We ran DFT-r2SCAN on a sheet of SnS2 (+2% biaxial strain in its plane) and found that its electron affinity (EA) is 5.26 eV.
When ZnPbOTe [No. 186] is calculated with TM (remark: doubtful: the cell isn't fully relaxed), the mean atomic volume is 22.8 Å³ per atom.
We ran HSEsol on IrTa$_{4}$ [No. 87] and found that its density of states within about 0.2 eV of the Fermi energy is 0.431 states/eV per atom.
When AlV$_{2}$ [No. 63] is calculated with DFT (LDA), the mean atomic volume is 13.2 Å³ per atom.
When NaBaHgBi [F-43m] is calculated with DFT-r2SCAN, the mean atomic volume is 33.7 Å³ per atom.
We ran PET-OMat-S (machine-learned potential) on PtNp [No. 63] (+1% (001) biaxial strain) and found that its mean atomic volume is 22.7 Å³ per atom.
When Al$_{4}$NiCo$_{2}$Ru [No. 123] (-1.2% (100) biaxial strain) is calculated with DFT-r2SCAN, the net magnetization is 0.11 μB per atom.
We ran DFT-r2SCAN on Ni$_{2}$CoRu$_{5}$ [No. 139] (pressurized to 8 GPa) and found that its net magnetization is 0.27 μB per atom.
When PdPt$_{7}$ [No. 225] is calculated with EAM (force field), the isotropic shear modulus μ (Hill approximation) is 63.39 GPa, the isotropic Young's modulus in the Voigt–Reuss–Hill (VRH) scheme is 177.0 GPa, the C11 is 345.1 GPa, the C12 is 254.5 GPa, the C44 is 79.38 GPa and the VRH Poisson's ratio is 0.396.
We ran DFT-PBEsol on HgCd$_{4}$STe$_{4}$ [No. 8] and found that its mean atomic volume is 32.2 Å³ per atom.
We ran PET-MAD-S 1.6 (machine-learned potential) on ZnPb$_{4}$SeTe$_{4}$ [No. 160] and found that its ΔH$_{f}$ is -0.47 eV atom⁻¹.
We ran B1WC on B2 strontia and found that its mean atomic volume is 14.6 Å³ per atom. Experimentally, SrO (Fm-3m) has a volume of 17.01 Å³/atom (diffraction).
We ran BEEF-vdW on Ag$_{3}$Co$_{4}$ [No. 166] (+1.5% [11$\bar{2}$0] uniaxial strain) and found that its net magnetization is 0.97 μB per atom.
We ran DFT-HSE06 on AlHgCsCl$_{6}$ [No. 149] and found that its incompressibility is 17 GPa.
When CdNa$_{2}$CsF$_{5}$ [No. 71] is calculated with HSE06+BSE, the binding energy of the lowest Q = 0 exciton is 1.629 eV, the energy of the first bright exciton is 5.286 eV, the onset energy of strong light absorption (abs. coeff. 10/μm) is 5.173 eV, the 589 nm reflectivity is 4.301 % and the n at 589 nm is 1.523.
We ran DFT-PBEsol on RhFeBaO$_{6}$ [No. 149] (pressurized to 4.5 GPa) (remark: doubtful) and found that its net magnetization is 0.12 μB per atom.